DFT results

Task: estimate the a Pourbaix diagram (r2SCAN, with tabulated energies of ions and oxides) result for PtHg [No. 85].
Answer: share of its atoms other than O and H that dissolve or leave as gas at pH 1 and 0.8 V 0.00 %, volume of the solids with oxygen that it turns into at pH 1 and 0.8 V, over its own 0.0 and driving force to decompose in water at pH 1 and 0.8 V 0.11 eV per atom